First-principles data

Formula, Space group, Functional, Cell volume per atom [Å^3/atom], experiment
Cu3Au4Ga, "Pmma, orthorhombic", DFT-r2SCAN, 15, -
C10H8Cl4O6Pb, C2/c, r2SCAN+rVV10, 14, -
Cs2WSCl5, "I4mm, tetragonal", r2SCAN+U+rVV10, 29, -
Ag3NbS4, "Pmn21, orthorhombic", DFT-r2SCAN, 23, -
Au6Bi5, "Cmmm, orthorhombic", DFT-r2SCAN, 24, -
SrPd3B, "I4mm, tetragonal", DFT-r2SCAN, 17, -
ordered Mg0.5Zn0.5Ga, "Cmcm, orthorhombic", DFT-r2SCAN, 18, -
Ra2CuScO4, "P4/mmm, tetragonal", DFT-r2SCAN, 18, -
CaMn4S8, R-3m, DFT-r2SCAN, 21, -
LaPt2Sb, "Pnma, orthorhombic", DFT-r2SCAN, 22, -
PtCu2Ga2, "C2/m, monoclinic", DFT-r2SCAN, 14, -
Ba4RhAgZn2, "P-6m2, hexagonal", r2SCAN+rVV10, 38, -
Ca2Pd2Zn, "Immm, orthorhombic", DFT-r2SCAN, 21, -
V2WRu3, P4/mmm, DFT-r2SCAN, 14, -
C10H12BrNO3, "P21, monoclinic", r2SCAN+rVV10, 10, -
KBN2H6, "P21, monoclinic", r2SCAN+rVV10, 9, -
Cs2Po2Se3, "C2/m, monoclinic", r2SCAN+rVV10, 38, -
K3UO2F5, "I41/a, tetragonal", DFT-r2SCAN, 17, volume = 17.32 Å³/atom (diffraction)
Ag2BiGeTe4, I-42m, r2SCAN+rVV10, 33, -
Cr2W3O12, "R-3, rhombohedral", r2SCAN+U, 17, -
ScNpMoO6, "P42nm, tetragonal", DFT-r2SCAN, 13, -
C7H7Cl2NO2S, "P-1, triclinic", r2SCAN+rVV10, 11, "volume = 11.86 Å³/atom (299 K, diffraction)"
NaCa2CrCl8, "P2/m, monoclinic", r2SCAN+U+rVV10, 25, -
TiF4, C2/c, r2SCAN+rVV10, 13, -